Q: What does PBEsol+U give for GaVO4 (space group I-4)?
A: The theoretical band gap is 3.6 eV.

Task: estimate the r2SCAN result for Zn2SSe (space group P3m1, trigonal) (+2.25% axial strain along [0001] at fixed cross-section).
Answer: energy relative to the unstrained cell 4.248 meV/atom and uniaxial stress, positive in tension 3.008 GPa

Q: What does r2SCAN give for Zr3NiCu2Al3 (space group P-62m, hexagonal)?
A: The energy of formation is -0.6 eV per atom.

Q: What does HSE06 give for BaMn2PAs (space group I4mm, tetragonal) (remark: doubtful: it relaxed to a cell whose proportions differ from the given one's by over 8%)?
A: The energy of formation is -0.9 eV per atom.

Q: What does r2SCAN give for BaAgCuSi (space group R3m, rhombohedral)?
A: The resistivity at 300 K is 26 μΩ cm.

Q: What does PBEsol give for C15 TiCr2 (shear strain of +1.12% between the [001] and [110] directions) (remark: without LO-TO splitting)?
A: The top optical phonon is 424 cm⁻¹.

Q: What does AM05+SOC give for stannite-type Cu2CoGeSe4?
A: The theoretical band gap is 0.0 eV.

Task: estimate the vdW-DF2 result for rhombohedral BaTiO3 (at p = 15 GPa).
Answer: volume 13 Å³ per atom
In experiments on BaTiO3 (R3m) at ambient pressure, the volume is 12.84 Å³/atom (diffraction).

Task: estimate the PBEsol result for LuH2Se2Cl (space group P2_1/m, monoclinic).
Answer: energy of formation -1.0 eV per atom

Q: What does r2SCAN give for InGaBP3 (space group P3m1) (+1% biaxial strain in the (0001) plane, other dimensions held)?
A: The theoretical band gap is 0.4 eV.

Q: What does SevenNet-l3i5+D3(BJ) (machine-learned potential) give for Rb2CaMgF6 (space group Fm-3m)?
A: The volume is 16 Å³ per atom.

Task: estimate the PBEsol result for RbInO2 (space group R-3m, rhombohedral).
Answer: shear modulus (Hill average) 48.44 GPa, Young's modulus (Hill average) 124.3 GPa, elastic constant C11 176.2 GPa, elastic constant C12 72.69 GPa and elastic constant C13 48.02 GPa

Task: estimate the LDA result for Hf2InGa (space group Amm2).
Answer: density of states within about 0.2 eV of the Fermi level 0.577 states/eV per atom and mean Fermi velocity 5.369 10⁵ m/s

Task: estimate the r2SCAN result for Mo5Ir (space group Cmmm, orthorhombic).
Answer: energy of formation 0.1 eV per atom

Task: estimate the r2SCAN result for Ga4AlAs3N2 (space group C2, monoclinic) (at p = 8 GPa).
Answer: lowest optical phonon at the zone centre (negative if imaginary) 109.8 cm⁻¹

Q: What does r²SCAN+D3(BJ)-ATM give for Cs2GaCl5 (space group I4mm, tetragonal)?
A: The volume is 34 Å³ per atom.

Q: What does B3LYP give for AlBP2 (space group P-4m2)?
A: The theoretical band gap is 2.1 eV.

Q: What does LDA give for NbSi2 (space group Cmcm, orthorhombic)?
A: The density of states within about 0.2 eV of the Fermi level is 0.413 states/eV per atom.

Q: What does MS2 give for Cu6Ga2N (space group Fm-3m, cubic)?
A: The theoretical band gap is 0.0 eV.

Q: What does PET-MAD-S 1.6 (machine-learned potential) give for BaMgTe2 (space group R-3m, rhombohedral)?
A: The lowest optical phonon at the zone centre (negative if imaginary) is 83.94 cm⁻¹.

Task: estimate the LDA result for Mo3PdSe8 (space group R-3) (remark: doubtful: it includes the strain energy of another functional's geometry).
Answer: energy of formation -0.2 eV per atom

Q: What does MACE-MPA-0 (machine-learned potential) give for NiCu3In2 (space group P-3m1, trigonal) (biaxially strained by +2.4% in the (10-10) plane, cell otherwise fixed)?
A: The lowest optical phonon at the zone centre (negative if imaginary) is 54.83 cm⁻¹.

Q: What does BLYP give for RuPtAgAl (space group F-43m, cubic)?
A: The lowest optical phonon at the zone centre (negative if imaginary) is 119.2 cm⁻¹.

Q: What does rSCAN give for CsInI2 (space group C2/c, monoclinic)?
A: The theoretical smallest direct gap is 2.594 eV.

Q: What does r²SCAN+rVV10 give for Ni5Al3 (space group Cmmm) (+1% biaxial strain in the (010) plane)?
A: The volume is 11 Å³ per atom.

Task: estimate the HSE06 result for InGa2P3 (space group I-4m2, tetragonal) (ε_biax = +3% in the (001) plane).
Answer: theoretical smallest direct gap 1.722 eV

Task: estimate the HSE06 result for ZrFe4Pd (space group F-43m).
Answer: volume 14 Å³ per atom

Q: What does GAM give for Ba4BiTe2Br (space group I4/mmm, tetragonal)?
A: The volume is 47 Å³ per atom.

Q: What does HSE06 give for Zr2V3Ir (space group R-3m, rhombohedral)?
A: The theoretical band gap is 0.0 eV.

Q: What does HSE06 give for TiV2SiC4 (space group P3m1, trigonal) (same cell size and shape as TiMo2SiC4)?
A: The theoretical band gap is 0.0 eV.

Q: What does r2SCAN give for Zn3MoO6 (space group R-3, rhombohedral)?
A: The lowest optical phonon at the zone centre (negative if imaginary) is -110.0 cm⁻¹.

Task: estimate the HSE06 result for Ta2NiAl3 (space group R-3m, rhombohedral) (remark: doubtful: it includes the strain energy of another functional's geometry).
Answer: energy of formation -0.5 eV per atom